Computed values

When MoTe2 (P63/mmc) is measured, the ionisation energy is 4.9 eV ((0001) face, photoemission). At the rev-vdW-DF2 level, a two-dimensional (2D) nanosheet of α-MoTe2 (3 layers) shows an ionisation energy of 5.02 eV.

According to revPBE, SiS2(001) surface (No. 205) (11.4 Å film) (remark: doubtful: the cells may differ in a second way, such as a distortion that only some of them made, so their differences needn't come from the stated change) has an ionisation energy of 5.21 eV.

According to r²SCAN, GaAl4P4As(11-20) surface (No. 160) (5.8 Å film) has an ionisation energy of 5.72 eV.

At the rSCAN level, In3P2Sb(010) surface (No. 44) (12.9 Å film) shows an ionisation energy of 4.84 eV.

According to LDA, a sheet of ZrPtSe4 (P2/m) (1 layer) has an ionisation energy of 5.34 eV.

At the PBE+D3(BJ) level, a two-dimensional (2D) nanosheet of BiSbTe3 (No. 10) (1 layer) shows an ionisation energy of 5.09 eV.

According to PBEsol, the (11-20) surface of RbPb2AsBr2 (P-6m2) (6.4 Å film) has an ionisation energy of 4.38 eV.

At the PBEsol level, a (11-20)-oriented slab of Ga2NAs (about 7 Å thick (on the ordered crystal's own axes), with P for the outermost As) shows an ionisation energy of 5.11 eV.

According to PBEsol, SrCaPCl(110) surface (No. 123) (15.2 Å film) has an ionisation energy of 3.32 eV.

According to PBE, a two-dimensional (2D) nanosheet of Ga3Te2Se (remark: doubtful) has an ionisation energy of 5.23 eV.

According to PBE, a two-dimensional (2D) nanosheet of WSeTe has an ionisation energy of 4.74 eV.

At the LDA level, Si3CGe2(11-20) surface (No. 156) (3.6 Å film) shows an ionisation energy of 5.02 eV.

According to PBE+D3(BJ), the (11-20) surface of InBP2 (R3m) (5.4 Å film) has an ionisation energy of 4.24 eV.

When the (111) surface of Cu2O (Pn-3m) is measured, the ionisation energy is 5.78 eV ((111) face, 90 K, 6 eV laser photoemission). According to PBE+U, the (111) facet of cuprite (Cu2O) (9.7 Å film) has an ionisation energy of 4.97 eV.

At the LDA level, a two-dimensional (2D) nanosheet of PdPtBr4 (remark: doubtful) shows an ionisation energy of 6.15 eV.

According to PBEsol, HgZnSeTe(11-20) surface (No. 156) (6.4 Å film) has an ionisation energy of 5.43 eV.

At the PBE level, MgSiAs2(010) surface (No. 33) (4.2 Å film) shows an ionisation energy of 5.53 eV.

At the PBE level, the (0001) surface of ilmenite NiTiO3 (R-3) (4.6 Å film) shows an ionisation energy of 2.30 eV.

At the HSE06 level, a two-dimensional (2D) nanosheet of Tl5InI6 (remark: doubtful) shows an ionisation energy of 5.34 eV.

At the r2SCAN+rVV10 level, the (010) surface of FeAsS (P21/c) (14.0 Å film) (remark: doubtful) shows an ionisation energy of 4.88 eV.

At the optB88-vdW level, a sheet of BN (Fmm2) (2 layers) shows an ionisation energy of 6.01 eV.

According to HSE06, a two-dimensional (2D) nanosheet of InGaS2 (remark: doubtful) has an ionisation energy of 7.12 eV.

According to r²SCAN, a two-dimensional (2D) nanosheet of W2MoS4Se2 has an ionisation energy of 5.77 eV.

According to HSE06, a two-dimensional (2D) nanosheet of 3R-MoSSe (No. 160) (3 layers) (remark: doubtful) has an ionisation energy of 4.18 eV.

At the PBEsol level, SnSi2Ge3(11-20) surface (No. 156) (6.1 Å film, hydrogen-capped) shows an ionisation energy of 4.68 eV.

At the LDA level, β-SiC(110) surface (6.2 Å film, hydrogen-capped) shows an ionisation energy of 5.33 eV.

At the HSE06 level, a two-dimensional (2D) nanosheet of Bi3SbTe6 shows an ionisation energy of 5.58 eV.

According to revTPSS, Si(110) surface (5.8 Å film, hydrogen-capped) has an ionisation energy of 4.94 eV.

At the HSE06@PBE level, hexagonal Lu2O3(0001) surface (11.4 Å film) shows an ionisation energy of 8.01 eV.

According to WC, BiSb(11-20) surface (No. 160) (11.1 Å film) has an ionisation energy of 4.40 eV.

According to r2SCAN0, Hg4CdSeTe4(11-20) surface (No. 160) (9.1 Å film) has an ionisation energy of 5.93 eV.

Experimentally, ZnO (P63mc) has an ionisation energy of 7.82 eV (photoemission threshold). At the PBE level, the (110) surface of ZnO (F-43m) (8.2 Å film) shows an ionisation energy of 5.96 eV.